Simulation summary

orthorhombic ZrHf3Si2Ge2 [Pmm2], pressure: 12 GPa | revPBE | calculated band gap E_g 0.00 eV
hexagonal ReB2, ε = +2% along [1-100], all other strain components zero | DFT (PBEsol) | frequency of the lowest Γ-point optical mode (negative values denote imaginary frequencies) 147.8 1/cm
cubic Mn3ZnN [Pm-3m], biaxially strained by -2% in the (001) plane | DFT (PBEsol) | N(E) within ~0.2 eV of E_F 0.788 states/eV per atom | spin polarization near the Fermi level -14.72 % | largest single-site spin moment (m_max) 1.178 Bohr magnetons | E_strained − E_unstrained 16.24 meV per atom | ⟨σ_∥⟩ (tension positive) -12.33 GPa [lab value: unstrained Mn3ZnN (cubic, Pm-3m): ordered moment 0.617 μB (for Mn, 4.2 K, Mn I site)]
SnO2, sheet | DFT (PBE) | ionization potential 8.66 eV
orthorhombic Au3TaSe2Te2 [Cmm2] | PET-OMat-S (machine-learned potential) (remark: without LO-TO splitting) | maximum zone-center phonon frequency (no LO-TO splitting) 236 1/cm
hexagonal ordered Ge0.75Si0.25 [P-6m2], -2% [0001] uniaxial strain | DFT (PBEsol) | E_strained − E_unstrained 4.472 meV per atom | uniaxial stress (tension positive) -3.234 GPa
CsCl-type CoTi | EAM (force field) | volume 14.2 A^3/atom
GeBiInTe4, ultrathin sheet, biaxial in-plane strain ε = -0.5% | PBE0 (remark: doubtful: the k-points may have missed a band edge, or a crossing of bands) | ionization potential 5.53 eV
cubic NiO [Fm-3m] | PET-OMat-S (machine-learned potential) (remark: not the ground state) | arithmetic mean of the Voigt and Reuss shear moduli 89.92 GPa | Young's modulus E in the Hill approximation 230.7 GPa | C11 326.6 GPa | C12 102.3 GPa | C44 77.55 GPa | VRH Poisson's ratio 0.283 [lab value: shear modulus 84 GPa (298 K, fully dense), Young's modulus 220 GPa (298 K, fully dense), C11 271 GPa (298 K, ultrasonic), C12 125 GPa (298 K, ultrasonic), C44 105 GPa, Poisson's ratio 0.28 (single crystal, 298 K)]
rhombohedral TiTaNb2Ir8 [R3m] | r2SCAN meta-GGA | ΔH_f -0.31 eV per atom
WO3 [Pm-3m], on the lattice of ReO3 | DFT (PBE) | arithmetic mean of the Voigt and Reuss shear moduli 133.9 GPa | Young's modulus E in the Hill approximation 346.1 GPa | C12 59.48 GPa | C44 65.98 GPa | polycrystalline transverse sound velocity 4.326 km s⁻¹
In2GaAlN4 [Cm], +1% biaxial strain in the (001) plane | DFT (PBE) | volume 13.6 A^3/atom
trigonal ordered Na0.5Li2.5As [P3m1] | DFT (PBEsol) | ΔH_f -0.63 eV per atom
orthorhombic La2TiO5, -1% [100] uniaxial strain | DFT (PBE) | a 10.95 Å | lattice parameter b 3.940 Å | lattice parameter c 11.60 Å | calculated density 5.387 g cm⁻³ | mean nearest-neighbour (NN) spacing 2.082 Å | shortest La–X distance (X in the first shell) 2.394 Å [lab value: La2TiO5 (Pnma): a = 10.97, b = 3.93, c = 11.37 Å (diffraction, on the paper's own axes); unstrained La2TiO5 (Pnma): density 5500 kg/m³, or 5.5 g/cm³]
orthorhombic WAg [Cmmm] | DFT (PBEsol) | volume 16.1 A^3/atom
tetragonal SrPbTi2O6 [I-42m], ε = +3% along [001], all other strain components zero | SevenNet-l3i5+D3(BJ) (machine-learned potential) | E_strained − E_unstrained 9.492 meV per atom | uniaxial stress (tension positive) 7.963 GPa
orthorhombic Pd5Co3Ni2 [Cmmm], in the Fe5Co3Ni2 lattice | DFT (PBE) | N(E_F) 1.266 states/eV per atom | spin polarization near the Fermi level -69.55 % | largest single-site spin moment (m_max) 1.903 Bohr magnetons
hexagonal TaWS4 [P-6m2] | PBE+D3(BJ) | calculated density 7.543 g cm⁻³ | mean nearest-neighbour (NN) spacing 2.436 Å | a 3.227 Å | lattice parameter c 12.03 Å | average distance from the W site to its 6 nearest neighbors 2.422 Å
smithsonite (ZnCO3), biaxially strained by -0.8% in the (0001) plane | DFT (PBEsol) (remark: without LO-TO splitting) | maximum zone-center phonon frequency (no LO-TO splitting) 1408 1/cm [lab value: unstrained ZnCO3 (R-3c): highest zone-centre phonon 1408 cm⁻¹ (powder, Raman)]
pyrite PdSe2, -2% [111] uniaxial strain | DFT (PBEsol) | volume 19.3 A^3/atom [lab value: unstrained PdSe2 (Pbca): volume 21.20 Å³/atom (diffraction)]
monoclinic HfPtSe4 [C2/m], biaxially strained by +3.6% in the (100) plane | PBE+D3(BJ) | a 12.92 Å | lattice parameter b 3.848 Å | lattice parameter c 6.349 Å | calculated density 8.132 g cm⁻³ | mean nearest-neighbour (NN) spacing 2.590 Å | shortest Se–X distance (X in the first shell) 2.570 Å
cubic Ca4Cl5F3 [P-43m] | HSE06@PBE | calculated band gap E_g 6.50 eV
trigonal NbZr2N3 [P-3m1] | DFT (PBEsol) | out-of-plane (c-axis) ρλ product 8.093 10⁻¹⁶ Ω m²
hexagonal PdIn [P-6m2] | LAK | N(E) within ~0.2 eV of E_F 0.450 states/eV per atom | ⟨v_F⟩ 7.815 10⁵ m/s